DFT results

## SnPt2S6 [P-31m], +2% biaxial strain in the (0001) plane
PBE+D3(BJ) results
average electron effective mass: 0.67 m0

## scheelite-type AgTcO4 [I41/a], at 3 GPa
r2SCAN results
average electron effective mass: 1.08 m0

## Ga3AlO6 [R3], +1.5% uniaxial strain along [0001]
GW (G0W0@PBE) results
calculated minimum vertical band gap: 5.413 eV
measured: Al0.5Ga1.5O3 (alloy, monoclinic beta, C2/m): band gap = 5.15 eV (film, XPS energy loss onset)

## Bi2Te3, sheet, -1% biaxial strain in its plane
HSE03 results
remark: doubtful: the k-points may have missed a band edge, or a crossing of bands
E_vac − E_VBM: 5.63 eV